{"compound": "Re3PtS4Te4", "space_group": "R3m, No. 160", "method": "r2SCAN", "length of lattice vector a [angstrom]": 6.996, "lattice constant c [angstrom]": 19.88, "ρ_calc [g/cm3]": 8.234, "nearest-neighbor distance averaged over all atoms [angstrom]": 2.480}
{"compound": "PtNiGe2", "space_group": "Pm", "system": "+1.2% biaxial strain in the (100) plane", "method": "r2SCAN", "length of lattice vector a [angstrom]": 5.933, "unit cell dimension b [angstrom]": 3.624, "lattice constant c [angstrom]": 11.22, "ρ_calc [g/cm3]": 10.98, "nearest-neighbor distance averaged over all atoms [angstrom]": 2.411, "min. Ge–1NN distance [angstrom]": 2.368}
{"compound": "Co4AsP3S4", "space_group": "Cm, No. 8", "method": "r2SCAN", "length of lattice vector a [angstrom]": 8.945, "unit cell dimension b [angstrom]": 6.790, "lattice constant c [angstrom]": 7.016, "ρ_calc [g/cm3]": 5.356, "nearest-neighbor distance averaged over all atoms [angstrom]": 2.209, "conventional unit cell angle β [degrees]": 129.3}
{"compound": "Cu5Ge (copper germanide)", "space_group": "C2/m, No. 12", "method": "r2SCAN", "length of lattice vector a [angstrom]": 8.098, "unit cell dimension b [angstrom]": 3.692, "lattice constant c [angstrom]": 5.125, "ρ_calc [g/cm3]": 8.964, "nearest-neighbor distance averaged over all atoms [angstrom]": 2.519, "conventional unit cell angle β [degrees]": 109.3}
{"compound": "K2NaYCl6 (potassium sodium yttrium chloride)", "space_group": "R-3, No. 148", "system": "biaxially strained by +1.5% in the (0001) plane", "method": "HSE06", "length of lattice vector a [angstrom]": 7.629, "lattice constant c [angstrom]": 17.94, "ρ_calc [g/cm3]": 2.219, "nearest-neighbor distance averaged over all atoms [angstrom]": 2.766, "min. Na–1NN distance [angstrom]": 2.847, "longest Na–X distance (X = first-shell neighbor) [angstrom]": 2.847}
{"compound": "CsRb3Gd4Se8", "space_group": "R-3m", "method": "PBEsol", "length of lattice vector a [angstrom]": 8.443, "lattice constant c [angstrom]": 23.87, "ρ_calc [g/cm3]": 5.577, "nearest-neighbor distance averaged over all atoms [angstrom]": 3.022}
{"compound": "Sr2PtCoSi2 (strontium platinum cobalt silicide)", "space_group": "P-4m2, No. 115", "method": "r2SCAN", "length of lattice vector a [angstrom]": 3.949, "lattice constant c [angstrom]": 9.186, "ρ_calc [g/cm3]": 5.626, "nearest-neighbor distance averaged over all atoms [angstrom]": 2.633, "min. Sr–1NN distance [angstrom]": 3.171, "longest Sr–X distance (X = first-shell neighbor) [angstrom]": 3.427}
{"compound": "KLiZn3O4 (potassium lithium zinc oxide)", "space_group": "Cm, No. 8", "system": "biaxially strained by +1.5% in the (001) plane", "method": "r2SCAN", "length of lattice vector a [angstrom]": 11.70, "unit cell dimension b [angstrom]": 3.371, "lattice constant c [angstrom]": 8.083, "ρ_calc [g/cm3]": 4.543, "nearest-neighbor distance averaged over all atoms [angstrom]": 2.033, "min. K–1NN distance [angstrom]": 2.812}
{"compound": "Sc2GeAt2", "space_group": "R-3m, No. 166", "system": "biaxially strained by -2% in the (0001) plane", "method": "r2SCAN+D3(BJ)", "length of lattice vector a [angstrom]": 3.971, "lattice constant c [angstrom]": 31.69, "ρ_calc [g/cm3]": 6.705, "nearest-neighbor distance averaged over all atoms [angstrom]": 2.852, "min. Ge–1NN distance [angstrom]": 2.713, "longest Ge–X distance (X = first-shell neighbor) [angstrom]": 2.713}
{"compound": "C2H8ZnN2O4Te2", "space_group": "P2_1/c, No. 14", "system": "at p = 8 GPa", "method": "r2SCAN+rVV10", "length of lattice vector a [angstrom]": 7.216, "unit cell dimension b [angstrom]": 9.411, "lattice constant c [angstrom]": 6.024, "ρ_calc [g/cm3]": 3.715, "nearest-neighbor distance averaged over all atoms [angstrom]": 1.175, "avg. NN distance at the Zn site (6 neighbors) [angstrom]": 2.077}
{"compound": "ordered Cs0.5Rb1.5PBr5", "space_group": "Pmm2, No. 25", "system": "at p = 0.5 GPa", "method": "HSE06", "length of lattice vector a [angstrom]": 7.821, "unit cell dimension b [angstrom]": 7.856, "lattice constant c [angstrom]": 9.425, "ρ_calc [g/cm3]": 3.585, "nearest-neighbor distance averaged over all atoms [angstrom]": 2.756, "min. Rb–1NN distance [angstrom]": 3.598}
{"compound": "intermetallic Mo12Co3Ir", "space_group": "Fm-3, No. 202", "method": "r2SCAN", "length of lattice vector a [angstrom]": 9.809, "ρ_calc [g/cm3]": 10.70, "nearest-neighbor distance averaged over all atoms [angstrom]": 2.516}
{"compound": "InGaWO6", "space_group": "P-31c", "method": "r2SCAN", "length of lattice vector a [angstrom]": 5.080, "lattice constant c [angstrom]": 9.219, "ρ_calc [g/cm3]": 7.486, "nearest-neighbor distance averaged over all atoms [angstrom]": 1.961}
{"compound": "CsFeI2Br", "space_group": "C2/m, No. 12", "system": "FM configuration", "method": "PBEsol", "length of lattice vector a [angstrom]": 12.57, "unit cell dimension b [angstrom]": 9.934, "lattice constant c [angstrom]": 6.379, "ρ_calc [g/cm3]": 4.372, "nearest-neighbor distance averaged over all atoms [angstrom]": 2.743}
{"compound": "MgCd2Zn3Te6 (magnesium cadmium zinc telluride)", "space_group": "Cm, No. 8", "system": "biaxially strained by -1.5% in the (010) plane", "method": "r2SCAN", "length of lattice vector a [angstrom]": 14.68, "unit cell dimension b [angstrom]": 4.519, "lattice constant c [angstrom]": 12.44, "ρ_calc [g/cm3]": 5.399, "nearest-neighbor distance averaged over all atoms [angstrom]": 2.673, "min. Mg–1NN distance [angstrom]": 2.727}
{"compound": "Sn2PSe2", "space_group": "R-3m, No. 166", "system": "ε_[11-20] = +1.6%, uniaxial", "method": "r2SCAN+D3(BJ)", "length of lattice vector a [angstrom]": 3.872, "lattice constant c [angstrom]": 27.95, "ρ_calc [g/cm3]": 5.795, "nearest-neighbor distance averaged over all atoms [angstrom]": 2.713, "min. Sn–1NN distance [angstrom]": 2.705, "longest Sn–X distance (X = first-shell neighbor) [angstrom]": 2.772}
{"compound": "In3Ga4P6As", "space_group": "Cm", "system": "-0.75% biaxial strain in the (100) plane", "method": "r2SCAN", "length of lattice vector a [angstrom]": 17.60, "unit cell dimension b [angstrom]": 3.975, "lattice constant c [angstrom]": 9.759, "ρ_calc [g/cm3]": 4.638, "nearest-neighbor distance averaged over all atoms [angstrom]": 2.399, "min. P–1NN distance [angstrom]": 2.339}
{"compound": "Fe3B2", "space_group": "P4/mbm", "system": "at 6 GPa", "method": "PBEsol", "length of lattice vector a [angstrom]": 5.401, "ρ_calc [g/cm3]": 7.668, "nearest-neighbor distance averaged over all atoms [angstrom]": 2.019, "min. Fe–1NN distance [angstrom]": 2.124, "longest Fe–X distance (X = first-shell neighbor) [angstrom]": 2.149, "volume change [%]": -2.158}
{"compound": "NbCd3", "space_group": "Pm-3m", "method": "r2SCAN", "length of lattice vector a [angstrom]": 4.278, "ρ_calc [g/cm3]": 9.121, "nearest-neighbor distance averaged over all atoms [angstrom]": 3.025, "expt.": "a = 4.215 Å (ordered Cu3Au type)"}
{"compound": "Nb3MoAs6", "space_group": "Cm", "system": "at 12 GPa", "method": "r2SCAN", "length of lattice vector a [angstrom]": 13.19, "unit cell dimension b [angstrom]": 3.225, "lattice constant c [angstrom]": 9.656, "ρ_calc [g/cm3]": 8.020, "nearest-neighbor distance averaged over all atoms [angstrom]": 2.510, "min. Nb–1NN distance [angstrom]": 2.514}
{"compound": "C2H7N3O2", "space_group": "P-1, No. 2", "system": "at p = 1 GPa", "method": "HSE06+D3", "length of lattice vector a [angstrom]": 4.191, "unit cell dimension b [angstrom]": 6.228, "lattice constant c [angstrom]": 8.362, "ρ_calc [g/cm3]": 1.671, "nearest-neighbor distance averaged over all atoms [angstrom]": 1.124, "min. N–1NN distance [angstrom]": 1.029, "expt.": "C2H7N3O2 (P-1): a = 4.345, b = 6.295, c = 8.543 Å (single crystal, 293 K, single-crystal X-ray diffraction, on the paper's own axes)"}
{"compound": "Sr2IrO4", "space_group": "I4/mmm", "system": "at 15 GPa", "method": "r2SCAN", "length of lattice vector a [angstrom]": 3.830, "lattice constant c [angstrom]": 12.28, "ρ_calc [g/cm3]": 7.954, "nearest-neighbor distance averaged over all atoms [angstrom]": 2.063, "avg. NN distance at the Ir site (6 neighbors) [angstrom]": 1.953, "expt.": "Sr2IrO4 (K2MgF4 type, I4/mmm) at ambient pressure: a = 3.89, c = 12.92 Å"}
{"compound": "carbon ditelluride (CTe2)", "space_group": "Pbcn, No. 60", "system": "biaxially strained by +1.2% in the (001) plane", "method": "HSE06+D3", "length of lattice vector a [angstrom]": 6.698, "unit cell dimension b [angstrom]": 8.688, "lattice constant c [angstrom]": 8.095, "ρ_calc [g/cm3]": 3.768, "nearest-neighbor distance averaged over all atoms [angstrom]": 1.895, "min. Te–1NN distance [angstrom]": 1.895}
{"compound": "KYO2 (potassium yttrium oxide)", "space_group": "P6_3/mmc, No. 194", "system": "at p = 10 GPa", "method": "PBEsol", "length of lattice vector a [angstrom]": 3.344, "lattice constant c [angstrom]": 11.83, "ρ_calc [g/cm3]": 4.636, "nearest-neighbor distance averaged over all atoms [angstrom]": 2.346}
{"compound": "ordered Ga0.5Al0.5BP2", "space_group": "P3m1, No. 156", "method": "r2SCAN", "length of lattice vector a [angstrom]": 3.511, "lattice constant c [angstrom]": 11.89, "ρ_calc [g/cm3]": 3.170, "nearest-neighbor distance averaged over all atoms [angstrom]": 2.103}
{"compound": "URh2Si2 (uranium rhodium silicide)", "space_group": "I4/mmm, No. 139", "method": "PBEsol", "length of lattice vector a [angstrom]": 3.962, "lattice constant c [angstrom]": 10.01, "ρ_calc [g/cm3]": 10.56, "nearest-neighbor distance averaged over all atoms [angstrom]": 2.496, "expt.": "a = 4.009 Å"}
{"compound": "Hf3Zr3S2Se10", "space_group": "Cm, No. 8", "method": "r2SCAN+D3(BJ)", "length of lattice vector a [angstrom]": 13.91, "unit cell dimension b [angstrom]": 11.23, "lattice constant c [angstrom]": 6.486, "ρ_calc [g/cm3]": 6.163, "nearest-neighbor distance averaged over all atoms [angstrom]": 2.610, "conventional unit cell angle β [degrees]": 117.8}
{"compound": "As2SO2", "space_group": "C2", "system": "+4.5% biaxial strain in the (001) plane", "method": "HSE06+D3", "length of lattice vector a [angstrom]": 10.45, "unit cell dimension b [angstrom]": 4.665, "lattice constant c [angstrom]": 5.049, "ρ_calc [g/cm3]": 3.244, "nearest-neighbor distance averaged over all atoms [angstrom]": 1.894, "min. O–1NN distance [angstrom]": 1.797}
{"compound": "intermetallic Ir4AgCu", "space_group": "Amm2, No. 38", "system": "ε_[010] = +2.4%, uniaxial", "method": "r2SCAN", "length of lattice vector a [angstrom]": 4.454, "unit cell dimension b [angstrom]": 8.239, "lattice constant c [angstrom]": 4.729, "ρ_calc [g/cm3]": 17.99, "nearest-neighbor distance averaged over all atoms [angstrom]": 2.646, "min. Ag–1NN distance [angstrom]": 2.691}
{"compound": "V2OF5", "space_group": "C2, No. 5", "system": "biaxially strained by -1.2% in the (001) plane", "method": "r2SCAN", "length of lattice vector a [angstrom]": 8.605, "unit cell dimension b [angstrom]": 5.089, "lattice constant c [angstrom]": 5.320, "ρ_calc [g/cm3]": 3.630, "nearest-neighbor distance averaged over all atoms [angstrom]": 1.866}
{"compound": "calcite-type ytterbium borate", "method": "r2SCAN", "length of lattice vector a [angstrom]": 4.903, "lattice constant c [angstrom]": 16.10, "ρ_calc [g/cm3]": 6.891, "nearest-neighbor distance averaged over all atoms [angstrom]": 1.549}
{"compound": "intermetallic Pt4Ag3Sn", "space_group": "I4/mmm, No. 139", "system": "biaxially strained by +1.2% in the (110) plane", "method": "r2SCAN", "length of lattice vector a [angstrom]": 4.139, "lattice constant c [angstrom]": 15.60, "ρ_calc [g/cm3]": 15.20, "nearest-neighbor distance averaged over all atoms [angstrom]": 2.825, "min. Ag–1NN distance [angstrom]": 2.811, "longest Ag–X distance (X = first-shell neighbor) [angstrom]": 2.962}